Calculated properties

| crystal | symmetry | case | theory | remark | result | lab value |
|---|---|---|---|---|---|---|
| Bi3Sb3S2Te7 | P1, No. 1 | two-dimensional (2D) nanosheet, 1-layer slab | PET-OMat-S+D3(BJ) (machine-learned potential) | doubtful | cleavage energy Ecl 0.38 J/m2 | - |
| Ba2CaF6 (barium calcium fluoride) | Immm, No. 71 | (010) facet, 11.9-Å-thick slab | PET-MAD-S 1.6 (machine-learned potential) | - | surface energy γ 1.33 J/m2 | - |
| Ti2VGe2 (titanium vanadium germanide) | P4/mbm, No. 127 | (100) facet, 6.5-Å-thick slab | GGA-PBEsol | - | workfunction 4.10 eV | - |
| SrAuAs (strontium gold arsenide) | P-6m2, No. 187 | - | r²SCAN | - | cell length a 4.451 Å; cell length c 4.376 Å | - |
| intermetallic YbHg | Pm-3m, No. 221 | - | r²SCAN | - | atomic volume 25.4 A^3/atom | volume = 26.05 Å³/atom (diffraction) |
| Pd2TeSeO6 | Cm, No. 8 | - | r²SCAN+rVV10 | - | ΔHf -0.75 eV atom⁻¹ | - |
| Ti4AuC2As | P-6m2, No. 187 | neutral antisite As on the Au sublattice, supercell size: 32 atoms, reference: pure elements | PET-OMat-S (machine-learned potential) | - | energy of formation -0.53 eV | - |
| W2MoCrN4 (tungsten molybdenum chromium nitride) | P-6m2, No. 187 | (11-20) facet, 5.6-Å-thick slab | WC | - | electronic density of states near the Fermi level (within about 0.2 eV) 0.579 states/eV per atom | - |
| stannite Cu2HgSiTe4 | I-42m, No. 121 | Pb replacing Cu, substitution level 1/10 | LDA | - | substitution energy 1.34 eV | - |
| two-layer pseudowollastonite (CaSiO3) | - | Ag replacing Ca (site 2 of 2), substitution level 1/6 | r²SCAN0 | doubtful | theoretical widest gap in the density of states around EF 3.630 eV | - |
| SnSi6CGe6 | P1 | neutral Ge vacancy (site 2 of 6), 28-atom cell | HSE | - | electronic density of states near the Fermi level (within about 0.4 eV) 0.119 states/eV per atom | - |
| VPt2Se4Te2 | C2/m, No. 12 | I replacing Te, substitution level 1/6 | r²SCAN+D3(BJ) | - | substitution energy -0.04 eV | - |
| Ti6N (titanium nitride) | C2/m, No. 12 | - | r²SCAN | - | cell length a 5.114 Å; lattice parameter b 8.861 Å; cell length c 4.752 Å | - |
| Na2PdCl6 | R-3 | sheet, 1 layer | GGA-PBEsol | - | E_vac − E_VBM 7.79 eV | - |
| Ti3MoCo2Si3 (titanium molybdenum cobalt silicide) | Amm2, No. 38 | (010) facet, 5.4-Å-thick slab | PBEsol+SOC | - | workfunction 4.11 eV | - |
| Pb4SSe2Te (11-20) surface | R3m, No. 160 | 8.7-Å-thick slab | PET-OMat-S (machine-learned potential) | - | surface energy γ 0.22 J/m2 | - |